Simulation summary

Calculations on MgSrZn3 (space group I-4m2, #119) with DFT-PBEsol yield a bulk modulus of 47 GPa.

With TPSS, we obtain for CHf2N2Zr (space group P3m1, #156) (remark: doubtful: it includes the strain energy of another functional's geometry) a formation energy of -1.64 eV per atom.

Calculations on AsLaPd (space group I41md, #109) with rev-vdW-DF2 yield a density of states within about 0.2 eV of the Fermi level of 0.478 states/eV per atom.

Calculations on SnTaTi2 (space group Cmcm, #63) with MS0 yield a formation energy of -0.34 eV per atom.

Calculations on HNa2P (space group I4mm, #107) (fixed Na2AsH cell) with DFT-r2SCAN yield a mean distance to the nearest neighbour of 2.005 Å and a mean distance from the P site to its first shell of neighbours of 1.437 Å.

With DFT-HSE06, we obtain for Al3AsPSb (space group Cm, #8) (shear strain of +2.25% between the [010] and [001] directions) a computed smallest direct gap of 1.467 eV, an energy relative to the unstrained cell of 1.688 meV/atom and a shear stress of 0.998 GPa.

Calculations on CdMg2S3 (space group Cc, #9) (fixed Mg2ZnS3 cell) with DFT-r2SCAN yield a mean distance to the nearest neighbour of 2.394 Å and a mean distance from the Cd site to its 4 nearest neighbours of 2.483 Å.

Calculations on chalcopyrite MgN2Si (space group I-42d, #122) (under 20 GPa pressure) with GW (G₀W₀@HSE06) yield a computed smallest direct gap of 5.476 eV. In experiments on MgN2Si (Pna21), the smallest direct gap is 6.35 eV (film, optical transmittance).

With DFT-r2SCAN, we obtain for MgNi4Zr (space group F-43m, #216) an electron-phonon coupling constant λ of 0.133 and an electrons' mean free path at 300 K of 9.327 nm.

With DFT-PBEsol, we obtain for AgSSeY (space group Cmm2, #35) a computed band gap of 0.93 eV.

Calculations on Cd4SSe2Te (space group P-4m2) with DFT (LDA) (remark: without LO-TO splitting) yield a highest zone-center phonon frequency of 261 cm⁻¹.

Calculations on α-Co (space group P63/mmc, #194) (shear strain of +1.5% between the [1-100] and [0001] directions) with LDA (VWN) yield a density of states within about 0.2 eV of the Fermi level of 0.887 states/eV per atom, a mean Fermi velocity of 3.390 10⁵ m/s, a spin polarisation near the Fermi level of -57.22 % and a largest spin moment on one atom of 1.593 μB. Experiment gives unstrained Co (P63/mmc) an ordered moment of 1.71 μB (powder, for Co).

Calculations on Fe2O5 (space group C2/m, #12) (fixed Ru2O5 cell) with DFT-HSE06 yield a net magnetic moment of 1.14 μB per atom.

With DFT-PBEsol, we obtain for C3Hf2NTa2 (space group Pmmm, #47) an elastic Debye temperature of 555.2 K.

With DFT-r2SCAN, we obtain for B2 AlCo (space group Pm-3m, #221) (shear strain of +3% between the [001] and [110] directions) (remark: without LO-TO splitting) a highest zone-center phonon frequency of 370 cm⁻¹.

Calculations on MnTi2V3 (space group R-3m, #166) with DFT-r2SCAN (remark: without LO-TO splitting) yield a highest zone-center phonon frequency of 374 cm⁻¹.